Computed values

crystal & space group & theory & bulk modulus [GPa] & experiment \\
\hline
AuLaSb2 & P4/nmm, no. 129 & optB86b-vdW & 71 & - \\
alpha-GeTe & - & PBEsol, Reuss's bound at 300 K, on the crystal relaxed again in that & 40 & bulk modulus 36.7 GPa (resonant ultrasound spectroscopy at room temperature) \\